First-principles data

When VMgAs2 in #194 is calculated with DFT (PBEsol) (remark: doubtful: it includes the strain energy of another functional's geometry), the formation energy is -0.35 eV/atom.
When HfTiZr2N4 in Cm (1 + 1 superlattice) is calculated with PET-OMat-S (machine-learned potential), the Debye temperature from elastic constants is 586.0 K.
When W2ZrHfN4 in #187 ((1+1) SL) is calculated with revTPSS, the calculated Eg is 0.00 eV.
When AgIr in P4/nmm (2 + 2 superlattice) is calculated with DFT (PBE), the atomic volume is 16.1 Å^3/atom.
When Ga4P2SbAs in #6 ((2+2) SL) is calculated with PET-OMAD-S (machine-learned potential), the atomic volume is 22.6 Å^3/atom.
When AlGaNP in Pm (2 + 2 superlattice) is calculated with DFT (PBE), the average distance from Al to the nearest atom is 1.963 Å and the average distance from Ga to the nearest atom is 2.056 Å.
We ran DFT (PBE) on CoFe in P-6m2 (remark: doubtful) and found that its net magnetic moment μ is 0.43 μB per atom. In the lab, CoFe (ordered CsCl type, Pm-3m) shows a saturation moment per atom of 2.5 μB (298 K, atomically ordered, approximate value).
When diamond-cubic Ge in Fd-3m is calculated with Tersoff (force field), the atomic volume is 22.6 Å^3/atom. As measured, Ge (Fd-3m) has a volume of 22.63 Å³/atom (diffraction).
When an isolated sheet of Bi2Te3 (180°-twisted bilayer, Te-on-Bi stacking) is calculated with PBE+D3(BJ) (remark: doubtful), the EA is 4.37 eV.
We ran PBE+D3(BJ) on an isolated sheet of ordered In0.5Ga0.5S (2L, parallel orientation, S eclipsing S) and found that its adhesion energy between the two layers is 0.185 J/m2.
When ordered Sn0.5Si0.5O2 in #82 is calculated with SevenNet-l3i5 (machine-learned potential), the formation energy is -2.04 eV/atom.
When a sheet of SnSTe (two layers, turned 180°, Te over S) is calculated with optB86b-vdW, the D(E) averaged from about 0.2 eV below to about 0.2 eV above EF is 0.436 states/eV per atom and the adhesion energy between the two layers is 0.252 J/m2.